DFT results

We ran DFT-LDA on SnSi<sub>2</sub>O<sub>6</sub> [C2, No. 5] (under an applied pressure of 8 GPa) and found that its effective mass of electrons is 0.46 mₑ.
We ran GGA-PBE on Ti2N2O [Cmc21] and found that its effective mass of electrons is 0.96 mₑ.
We ran GGA-PBE on Mg<sub>3</sub>Zn<sub>5</sub>O<sub>8</sub> [Pm, No. 6] ([001] axis strained uniaxially by +1%) and found that its effective mass of electrons is 0.24 mₑ.
When AlB<sub>5</sub>N<sub>6</sub> [Amm2, No. 38] (under an applied pressure of 1.5 GPa) is calculated with GFN1-xTB (tight binding), the effective mass of electrons is 0.88 mₑ.
When PbSnI<sub>6</sub> [R3, No. 146] is calculated with PBEsol+D3, the effective mass of electrons is 0.99 mₑ.
When cubic ScPb<sub>2</sub>TaO<sub>6</sub> [Fm-3m, No. 225] is calculated with GGA-PBE, the effective mass of electrons is 0.28 mₑ.
When GeSc<sub>2</sub>SeTe<sub>3</sub> [Imm2, No. 44] (under biaxial strain of +4.5% in the (100) plane) is calculated with GGA-PBE, the effective mass of electrons is 0.51 mₑ.
When cubic SrTiO<sub>3</sub> [Pm-3m, No. 221] is calculated with AM05, the effective mass of electrons is 0.53 mₑ. Measurements on it find an electron mass of 1.5 mₑ (a cyclotron mass, at a low temperature, by quantum oscillations, on electron-doped single crystals).
When InAl<sub>3</sub>O<sub>6</sub> [Cm, No. 8] (constrained to the GaAl<sub>3</sub>O<sub>6</sub> lattice) is calculated with GGA-PBE, the effective mass of electrons is 0.37 mₑ.
When BaPbZr2O6 [Pmm2] is calculated with GGA-PBEsol, the effective mass of electrons is 0.68 mₑ.
We ran GGA-PBEsol on β-Si<sub>3</sub>N<sub>4</sub> [P6<sub>3</sub>/m, No. 176] (under an applied pressure of 10 GPa) and found that its effective mass of electrons is 0.49 mₑ. In experiments on Si3N4 (amorphous), the electron mass is 0.5 m_e (film, approximate value).
When Lu<sub>2</sub>Se<sub>3</sub> [R-3c, No. 167] is calculated with r²SCAN, the effective mass of electrons is 0.76 mₑ.